Q: What does HSE06+D3 give for InScSe3 [Cmc21]?
A: The calculated bandgap is 1.26 eV.

Q: What does HSE06 give for Ti3HfPb4O12 [I4mm]?
A: The calculated bandgap is 3.43 eV.

Task: estimate the HSE06 result for Ti2SrRaO6 [I4mm].
Answer: calculated bandgap 3.36 eV

Task: estimate the r2SCAN result for RuW3Ta4 [Im-3m].
Answer: calculated bandgap 0.00 eV

Task: estimate the G0W0 with spin-orbit coupling result for Ga4Se3S [P63mc].
Answer: calculated bandgap 2.36 eV

Q: What does r2SCAN give for Ag2HgSnTeSe3 [P1]?
A: The calculated bandgap is 0.06 eV.

Task: estimate the HSE06 result for AlS [P63/mmc].
Answer: calculated bandgap 2.09 eV

Q: What does HSE06 give for Y2GeI2 [R-3m]?
A: The calculated bandgap is 0.59 eV.

Q: What does r²SCANh give for RuCuAg2O4 [P2/m]?
A: The calculated bandgap is 1.25 eV.

Q: What does r²SCAN+D4 give for platinum monoboride (PtB) [R-3m]?
A: The calculated bandgap is 0.00 eV.

Task: estimate the HSE06 with spin-orbit coupling result for BeHCl [Immm].
Answer: calculated bandgap 5.92 eV

Task: estimate the TASK result for CuPN2 [I-42d].
Answer: calculated bandgap 2.38 eV

Q: What does G0W0 with spin-orbit coupling give for Ag2SiO3 [P212121]?
A: The calculated bandgap is 2.48 eV.

Task: estimate the HSE06 result for GaBa3N3 [P63/m].
Answer: calculated bandgap 1.20 eV

In experiments on SnO2 (Pbcn), the band gap is 3.74 eV (film, optical transmission).
Task: estimate the r²SCANh result for columbite-type tin(IV) oxide.
Answer: calculated bandgap 3.09 eV

Q: What does G0W0 with spin-orbit coupling give for BaMg2Se3 [Cmcm]?
A: The calculated bandgap is 3.52 eV.